DFT results

Q: What does DFT (r2SCAN) give for Ca4YAg5 intermetallic [#123]?
A: The cell volume per atom is 24.8 Å3/atom.

Task: estimate the DFT (r2SCAN) result for calcium yttrium sulfide (Ca5Y3S8) [#166].
Answer: cell volume per atom 22.1 Å3/atom

Q: What does r2SCAN+rVV10 give for Te [#186]?
A: The cell volume per atom is 33.6 Å3/atom.
As measured, Te (P3121) has a volume of 33.99 Å³/atom (diffraction).

Q: What does DFT (r2SCAN) give for lithium oxide (Li2O2) [#71]?
A: The cell volume per atom is 8.4 Å3/atom.
When Li2O2 (P63/mmc) is measured, the volume is 8.37 Å³/atom (diffraction).